We ran r2SCAN+rVV10 on 1T-Gd2CBr2 and found that its calculated least direct gap is 0.62 eV.

When Pd2Pt3Ga (Cm) is calculated with r2SCAN meta-GGA, the volume is 14.9 Å³/atom.

We ran r2SCAN+rVV10 on YSb2O4Cl (P4/mmm) and found that its net moment is 0.00 μB/atom.

We ran r2SCAN meta-GGA on hexagonal Ti3Ge (P-62m) and found that its net moment is 0.00 μB/atom.

When cubic PtCdSb (F-43m) is calculated with r2SCAN meta-GGA, the energy of formation is -0.41 eV/atom.

We ran B3LYP-D3(BJ) energies with OrbMol vibrations in transition-state theory on Me3GeNMe2 at 100 °C and found that its log10 of the selectivity for oxide is 12.2.

We ran our DFT code (PBEsol) on HfO2: polar orthorhombic HfO2 with 1 Al added, and 1 Hf and 2 O removed, in charge state +1, structure f793d2 and found that its energy from the start is -0.32 eV.

We ran r2SCAN meta-GGA on NiSbTe (P213) and found that its energy of formation is -0.20 eV/atom.

We ran r2SCAN+rVV10 on CdBrCl (Pnma) and found that its calculated band gap is 3.15 eV.

When Zn-doped GaAs (10^20.3 cm⁻³) grown at 900 °C with an anion share of 0.65 is calculated with VASP (PBEsol with hybrid band edges), the log10 of the holes per cm³ is 20.17, the log10 of the solubility per cm³ is 20.34 and the supersaturation is -0.0106 eV.

When NV⁻ in 3C-SiC at (+0.75, +0.75, +2)% strain is calculated with VASP (PBE, k-mesh), the zero-phonon line is 0.9016 eV and the Stark dipole along z is -0.367 D.

When monoclinic Au2ScGaO4 (P2/m) is calculated with HSE06 hybrid DFT, the calculated band gap is 1.92 eV.

When an interstitial H atom in tetragonal HfNi2Si2 (I4/mmm) is calculated with r2SCAN meta-GGA, the binding energy of one added H atom is -0.75 eV, the volume that one added H atom takes up is 2.3 Å³ and the change of the cell's net moment with one H atom added is 0.00 μB.

When Lu4C2PI (P-6m2) is calculated with r2SCAN+rVV10, the energy of formation is -1.04 eV/atom.

When monoclinic LuOAt (C2/m) is calculated with HSE06+D3, the energy of formation is -2.73 eV/atom.

We ran r2SCAN meta-GGA on orthorhombic MgZnO2 (Pmmn) and found that its volume is 9.5 Å³/atom.

We ran r2SCAN+U on LiCrGe2O6 (Cm) and found that its volume is 9.4 Å³/atom. Experiment gives LiCrGe2O6 (P21/c) a volume of 10.79 Å³/atom (295 K, diffraction).

We ran r2SCAN meta-GGA on rhombohedral NaLiSc2O4 (R-3m) and found that its density is 3.52 g/cm³, its energy above competing phases is 24 meV/atom and its cohesive energy is 5.91 eV/atom.

When the (10-11) face of hexagonal tantalum monoarsenide (P-6m2) is calculated with r2SCAN+rVV10, the surface energy is 2.30 J/m2.

When tetragonal ZnBeS2 (I-42d) is calculated with r2SCAN+rVV10, the volume is 16.6 Å³/atom.

We ran r2SCAN meta-GGA on trigonal Ga11As9Te2 (P3m1) and found that its calculated least direct gap is 0.39 eV.

When the (0001) surface of Li2Ba3P2 (R-3m) is calculated with RPBE, the adsorption energy of whole N2 in RPBE is -0.51 eV.

When orthorhombic Li3MgAlTe2Se2 (Pnma) is calculated with HSE06 hybrid DFT, the calculated least direct gap is 3.13 eV.

We ran r2SCAN+rVV10 on BaLaRh2Si2 (Pmma) and found that its energy of formation is -0.55 eV/atom.